DFT results

## AlVO₄ in #12
r²SCAN results
calculated direct band gap: 3.012 eV

## LiSr2AuO4 in P4/mmm
optB86b-vdW results
calculated direct band gap: 1.250 eV

## MgCdHg2Te4 in Pm
DD-r2SCANH+SOC results
calculated direct band gap: 1.008 eV

## ZrSn3SSe7 in P3m1
HSE06+D3(BJ) results
calculated direct band gap: 1.475 eV
direction-averaged hole mass m_h (harmonic mean): 0.408 m_0

## ordered Ga₀.₃₇₅Al₀.₆₂₅N in #156
r²SCAN results
calculated direct band gap: 3.553 eV

## ordered PbSe₀.₅Te₀.₅ in #25
LDA results
remark: doubtful: the gap is so narrow that the bands may be crossed or inverted
calculated direct band gap: 0.028 eV
observed: PbSe0.5Te0.5 (alloy, Fm-3m): band gap = 0.3 eV (300 K, optical gap)

## HgGaBr4 in P-1
rVV10 results
calculated direct band gap: 2.142 eV

## AsN in #12
HSE06+D3(BJ) results
calculated direct band gap: 2.886 eV

## zircon-type BiVO₄
PBEsol results
calculated direct band gap: 2.505 eV

## Be₂SnSiAs₄ in #82, +0.8% biaxial strain in the (110) plane
HISS results
calculated direct band gap: 1.900 eV
strain energy E_s: 1.507 meV atom⁻¹
avg. in-plane stress (+ = tension): 1.474 GPa

## Al₄CO₄ in #82
evGW0@r2SCAN results
calculated direct band gap: 6.091 eV

## CaCdSn3O8 in Cm, on the lattice of SrCaSn3O8
HSE06 results
calculated direct band gap: 3.452 eV

## BaTa₂As₂O₁₁ in #166, +2.4% biaxial strain in the (11-20) plane
LDA results
calculated direct band gap: 2.517 eV

## ordered Zr₀.₇₅Ti₀.₂₅O₂ in #215, +0.8% biaxial strain in the (001) plane
HSEsol results
calculated direct band gap: 5.061 eV

## SnHgS2 in P-3m1
HSE06 results
calculated direct band gap: 1.030 eV

## cubic BN, -1.2% uniaxial strain along [001]
TPSS results
calculated direct band gap: 9.116 eV
observed: BN (hexagonal layered, P63/mmc): smallest direct gap = 6.36 eV (film, 300 K, photocurrent excitation spectroscopy)

## InGaS2 in R3m, -1% uniaxial strain along [0001]
HSE12 results
calculated direct band gap: 2.246 eV

## Li₄CuNBrCl in #44, +0.5% biaxial strain in the (010) plane
r2SCAN+D4 results
calculated direct band gap: 1.522 eV

## InGa2AlP4 in R3m, on the lattice of InGa2AlAs4
r²SCAN results
calculated direct band gap: 0.917 eV

## SnCdTe2 in P3m1, -1.5% biaxial strain in the (0001) plane
r2SCAN+rVV10 results
calculated direct band gap: 0.259 eV

## Ga₅AlP₂As₄ in #146, +1.2% uniaxial strain along [1-100]
HSE06 results
calculated direct band gap: 1.524 eV
strain energy E_s: 1.254 meV atom⁻¹
σ (uniaxial, tension positive): 1.508 GPa

## Cd₄Zn₃S₅Te₂ in #160, at 4.5 GPa
HSE06 results
calculated direct band gap: 0.429 eV

## RbLiHgTe in #216
DD-RSH-CAM results
calculated direct band gap: 1.987 eV

## YSF in #186
r²SCAN results
calculated direct band gap: 3.852 eV

## PbAt₂ in #186, +1.2% uniaxial strain along [11-20]
CAM-B3LYP results
calculated direct band gap: 4.534 eV

## Mg₃Te₂S in #9, at 0.5 GPa
HSE06 results
calculated direct band gap: 3.216 eV

## Cd₂Hg₂ZnS₅ in #119, -1% biaxial strain in the (001) plane
PBEsol results
calculated direct band gap: 0.426 eV

## GaAlAs2 in I-42d, on the lattice of GaAlP2
HSEsol results
calculated direct band gap: 1.795 eV

## Cs₃FI₂ in #164, on the lattice of Cs3FBr2
BLYP results
calculated direct band gap: 3.961 eV

## CsInO₂ in #166
LDA results
calculated direct band gap: 2.090 eV

## BiSeO in I4/mmm
HSE06 results
calculated direct band gap: 1.306 eV

## NaKAuP in #40
DD-r2SCANH+SOC results
calculated direct band gap: 1.673 eV